cubic BAs, $\mathrm{Au_{B}}$ defect, 1 in 27 by HSE06 hybrid DFT (remark: doubtful: the moment doesn't fit the electron count, so bands are partly filled on this k-mesh) => theoretical widest gap in the density of states around E$_F$ 0.614 eV, theoretical E$_{LUMO}$ − E$_{HOMO}$ 0.000 eV, total spin moment m$_s$ of the cell 0.750 Bohr magnetons, maximum local spin moment 0.123 Bohr magnetons; vs observed: undoped BAs (cubic (zinc blende), F-43m): band gap = 1.82 eV (single crystal, 300 K, UV-visible absorption)
TaMn$_4$Al$_3$ (No. 123) by MACE-MPA-0 (machine-learned potential) => mean atomic volume 13.4 Å3/atom
Ba$_2$CaTaO$_6$ (No. 12) by OFR2 (remark: doubtful: it includes the strain energy of another functional's geometry) => enthalpy of formation -2.92 eV/atom
In$_3$AlGa$_2$P$_6$ (No. 8) by PET-MAD-S 1.6 (machine-learned potential) => enthalpy of formation -0.46 eV/atom
Ca$_3$Cu$_2$ (No. 127), $\mathrm{Y_{Ca}}$ defect (6-fold site), 1 in 18 by HSE06 hybrid DFT => substitution energy -0.11 eV
Mg4PdAg2Sn (R-3m), neutral Ag vacancy, 32-atom cell by SG4 => near-Fermi-level density of states (DOS, window half-width ≈ 0.4 eV) 0.301 states/eV per atom
Y$_3$IrAl$_3$SnGe (No. 143), neutral $\mathrm{V_{Y}}$ defect, 27-atom cell by DFT-LDA => near-Fermi-level density of states (DOS, window half-width ≈ 0.4 eV) 0.298 states/eV per atom
V5MnSi2 (P-4m2) by r2SCAN meta-GGA (remark: doubtful: the average over energy may be far from the value at the Fermi level itself, and can even change the other way) => near-Fermi-level density of states (DOS, window half-width ≈ 0.4 eV) 0.779 states/eV per atom
TiNi$_9$Sb$_2$ (No. 123), neutral $\mathrm{Ti_{Ni}}$ defect (site 4 of 4), 48-atom cell by HSE06 hybrid DFT => near-Fermi-level density of states (DOS, window half-width ≈ 0.4 eV) 0.447 states/eV per atom
RuCoAl (Cmcm), (001) surface, 4.2 Å film by DFT-LDA => near-Fermi-level density of states (DOS, window half-width ≈ 0.2 eV) 1.694 states/eV per atom, spin polarization around the Fermi energy 3.29 %, maximum local spin moment 1.193 Bohr magnetons
InGa$_5$N$_3$PAs$_2$ (No. 8) by DFT (PBEsol) => enthalpy of formation -0.05 eV/atom
NiP$_2$ (No. 58), $\mathrm{Cu_{Ni}}$ defect, 1 in 8 by r2SCAN meta-GGA => near-Fermi-level density of states (DOS, window half-width ≈ 0.4 eV) 0.271 states/eV per atom